First-principles data

WZnAl₂ in Pmm2 by PET-OMAD-S (machine-learned potential) → Debye temperature from elastic constants 392.8 K
LiZn₂AlSe₄ in I-4 by r2SCAN → Debye temperature from elastic constants 281.7 K
Ag₃Cd₂AsO₆ in C2/m by PBEsol → Debye temperature from elastic constants 280.7 K
Cr₂Ta₂C₃ in C2/m by HSE06 → Debye temperature from elastic constants 601.1 K
SrAuBi in P-6m2 by PBEsol → Debye temperature from elastic constants 157.4 K
Mg₂GaN in R-3m by LDA → Debye temperature from elastic constants 430.0 K
CsZnP in P-6m2 by LDA → Debye temperature from elastic constants 263.5 K
LiScBi2O6 in R3 by PBEsol → Debye temperature from elastic constants 314.1 K
AuAlSiSe₄ in I-4 by r2SCAN → Debye temperature from elastic constants 229.7 K
orthorhombic PdGe by PBEsol → Debye temperature from elastic constants 311.9 K; vs lab value: Debye temperature = 299 K (orthorhombic MnP-type, ceramic, calorimetric, low-temperature specific heat fit below 6 K)
Al₃S₄ in C2/m by PBEsol → Debye temperature from elastic constants 500.2 K
Ti2Au2AlIn in P-4m2 by r2SCAN → Debye temperature from elastic constants 305.3 K
Ti₂ScN in R-3m, lattice parameters set to Ti₂GaN values by r2SCAN → Debye temperature from elastic constants 534.4 K
Co₅Al₆ in Immm by PBEsol → Debye temperature from elastic constants 624.7 K
Ir₆GaAl₅ in Cmmm by PBEsol → Debye temperature from elastic constants 377.6 K
InScSe₂ in C2/m by PET-MAD-S 1.6 (machine-learned potential) → Debye temperature from elastic constants 226.1 K
orthorhombic perovskite MgTiO₃ by PBEsol → Debye temperature from elastic constants 809.6 K; vs lab value: MgTiO3 (R-3): Debye temperature = 687 K (from elastic constants, from the density and sound velocities measured by Liebermann)
CeNi in Pm-3m by MACE-MPA-0 (machine-learned potential) → Debye temperature from elastic constants 166.8 K
Mg₂N₂S in C2/m by PET-OMat-S (machine-learned potential) → Debye temperature from elastic constants 625.3 K
BaVO3 in Cmmm by r2SCAN → Debye temperature from elastic constants 620.4 K
Nb₆Mg₃Ag in Amm2, lattice parameters set to Nb₆AgHg₃ values by PBEsol → Debye temperature from elastic constants 331.3 K
BaZrN₂ in R-3m by PBEsol → Debye temperature from elastic constants 489.0 K
Au2Cu3 in C2/m by PET-OMAD-S (machine-learned potential) → Debye temperature from elastic constants 217.1 K
K₂HgSnSe₄ in I-42m by r2SCAN → Debye temperature from elastic constants 171.0 K
Pt3Mg in I4/mmm by PBEsol → Debye temperature from elastic constants 288.7 K
CaYPTe in R3m by r2SCAN → Debye temperature from elastic constants 334.3 K
CdHgZn₂Se₄ in Pm by PBEsol → Debye temperature from elastic constants 206.0 K
NaLiNb₂Se₄ in P-3m1 by r2SCAN → Debye temperature from elastic constants 354.8 K
titanite-type CaSi2O5 in C2/c by PBEsol → Debye temperature from elastic constants 678.5 K
Pd₂Cu₁₃ in P-1 by PBEsol → Debye temperature from elastic constants 353.8 K
Pd₂Bi in Cmc2₁ by r2SCAN → Debye temperature from elastic constants 185.7 K
La3AgO6 in P2/m, on the lattice of La3CuO6 by r2SCAN → Debye temperature from elastic constants 386.5 K